Simulation summary

cubic Pb2FeSbO6 (Fm-3m, no. 225) | PBEsol (remark: not the ground state) | enthalpy of formation -1.3 eV per atom
1T-hafnium diselenide (P-3m1, no. 164), +2.25% shear strain between [11-20] and [1-100] | GW (G0W0@HSE06) | calculated energy band gap 1.3 eV [experimental value: unstrained HfSe2 (1T octahedral layered, P-3m1): band gap = 1.13 eV]